DFT results

trigonal Sc2Mg2S2Se3 (P-3m1) by r2SCAN+D3(BJ)-ATM -> average volume per atom 24.4 Å^3/atom
monoclinic BeCd2MgTe4 (Pm) by PBEsol -> E_f -0.44 eV atom⁻¹
tetragonal CZTSe (I-42m), -2.4% [110] uniaxial strain, lateral dimensions fixed by PET-OMAD-S (machine-learned potential) (remark: without LO-TO splitting) -> top zone-centre optical mode 231 cm-1 [measured: unstrained Cu2ZnSnSe4 (I-4): highest zone-centre phonon = 236 cm⁻¹ (powder, Raman)]
rhombohedral TiGe3C4 (R3m) by AM05 -> average volume per atom 12.3 Å^3/atom